Simulation summary

AlBN<sub>2</sub> (space group P3m1, trigonal), -3% biaxial strain parallel to (0001) / PBEsol / cell parameter a 2.756 angstrom / c-axis length 9.438 angstrom / ρ 3.519 g/cm³ / avg. NN distance r<sub>NN</sub> 1.643 angstrom / min. N–1NN distance 1.517 angstrom / maximum first-shell bond length around nitrogen 1.891 angstrom
Hf<sub>2</sub>SrCaO<sub>6</sub> (space group Pmm2, orthorhombic) / PBEsol / electron effective mass m* 0.63 m0
PtPdTe<sub>2</sub> (space group R3m, rhombohedral) / r²SCAN+rVV10 / cell volume per atom 22.9 Å³/atom
AlZn (space group R-3m, rhombohedral), +2% biaxial strain parallel to (0001) / PBE+D3 / minimum optical phonon frequency ω<sub>min</sub> at the Γ point (imaginary modes negative) 109.0 1/cm
NbVLi<sub>2</sub>O<sub>6</sub> (space group P4/m, tetragonal) / PBEsol / cell volume per atom 10.3 Å³/atom
ReMoS<sub>4</sub> (space group Cm, monoclinic), under biaxial strain of +1% in the (100) plane, other dimensions fixed / PBE+D3(BJ) / D(E) averaged from about 0.2 eV below to about 0.2 eV above E<sub>F</sub> 0.479 states/eV per atom / strain energy 2.094 meV atom⁻¹ / avg. in-plane stress (+ = tension) 1.977 GPa
MnSb (manganese antimonide) (space group P6<sub>3</sub>/mmc, hexagonal) / PBEsol / cell volume per atom 19.1 Å³/atom [observed: volume 21.57 Å³/atom (diffraction)]
HgCd<sub>5</sub>S<sub>3</sub>Te<sub>3</sub> (space group P3m1, trigonal) / Stillinger-Weber (force field) / elastic stiffness constant C<sub>44</sub> 23.30 GPa / ν<sub>VRH</sub> 0.291 / longitudinal wave speed c<sub>L</sub> in a polycrystal 3.727 km s⁻¹ / transverse elastic wave velocity in the polycrystal 2.023 km s⁻¹ / elastic-constant Debye temperature T<sub>D</sub> 218.3 K
rhombohedral antimony (space group R-3m, rhombohedral) / PBEsol (remark: doubtful: the k-mesh, or the interpolation on it, may be too coarse) / D(E) averaged from about 0.2 eV below to about 0.2 eV above E<sub>F</sub> 0.071 states/eV per atom
LiNa<sub>2</sub>S<sub>3</sub> (space group Amm2, orthorhombic), -1% biaxial strain parallel to (001) / PBE / computed bandgap energy 0.55 eV
CuAlTe<sub>2</sub> (copper aluminum telluride) (space group P3m1, trigonal), at p = 4 GPa / r²SCAN+D3(BJ) (remark: doubtful: so small a gap may close between the k-points) / computed bandgap energy 0.07 eV [observed: CuAlTe2 (I-42d) at ambient pressure: band gap 2.06 eV]
ZrCl<sub>4</sub> (zirconium(IV) chloride) (space group P2/c, monoclinic), fixed SnCl<sub>4</sub> cell / GLLB-SC / computed minimum direct energy gap 5.979 eV
Au2PdSn3 (space group P-3m1) / MACE-MPA-0 (machine-learned potential) / G<sub>VRH</sub> 19.46 GPa / Hill Young's modulus E<sub>H</sub> 53.96 GPa / elastic stiffness constant C<sub>11</sub> 99.43 GPa / elastic stiffness constant C<sub>12</sub> 76.14 GPa / elastic stiffness constant C<sub>13</sub> 56.81 GPa / elastic stiffness constant C<sub>33</sub> 136.7 GPa
CuAuO<sub>2</sub> (space group R-3m, rhombohedral) / PBE / D(E) averaged from about 0.2 eV below to about 0.2 eV above E<sub>F</sub> 0.501 states/eV per atom / Fermi velocity averaged over the Fermi surface 3.232 10⁵ m/s
AgLi<sub>2</sub>Cl<sub>3</sub> (space group Immm, orthorhombic), under biaxial strain of +2.4% in the (100) plane, other dimensions fixed / PBEsol (remark: doubtful) / m<sub>h</sub>* (harmonic average over directions) 1.354 m0
TiHfSr<sub>2</sub>O<sub>6</sub> (space group P4/mmm, tetragonal) / SCAN (remark: doubtful) / m<sub>h</sub>* (harmonic average over directions) 1.253 m0
HfSeO, sheet, +0.5% biaxial strain in its plane / rVV10 (remark: doubtful) / electron affinity χ 2.69 eV
CeTe3, sheet / PBEsol (remark: doubtful) / D(E) averaged from about 0.2 eV below to about 0.2 eV above E<sub>F</sub> 1.510 states/eV per atom / spin polarization near E<sub>F</sub> 80.04 %
NbN (niobium mononitride) (space group Fm-3m, cubic) / PBEsol / cell volume per atom 10.4 Å³/atom [observed: volume 10.57 Å³/atom (diffraction)]
VFeP (space group F-43m) / PET-OMat-S (machine-learned potential) (remark: without LO-TO splitting) / highest Γ-point phonon frequency 365 1/cm
Nb<sub>2</sub>CN (space group P-3m1, trigonal), +1% biaxial strain parallel to (0001) / PBEsol (remark: without LO-TO splitting) / highest Γ-point phonon frequency 721 1/cm
GaTa<sub>3</sub> (space group Cmmm, orthorhombic) / LAK / cell volume per atom 18.1 Å³/atom
Sn<sub>2</sub>Pb<sub>2</sub>S<sub>3</sub>Se (space group R3m, rhombohedral), [0001], [1-100] shear strain component = +5.4% / PBE / avg. NN distance r<sub>NN</sub> 2.847 angstrom / min. Se–1NN distance 2.881 angstrom / maximum first-shell bond length around selenium 3.358 angstrom
ilmenite NaSbO3 (space group R-3), +0.5% biaxial strain in the (0001) plane / r2SCAN (remark: doubtful) / m<sub>h</sub>* (harmonic average over directions) 4.376 m0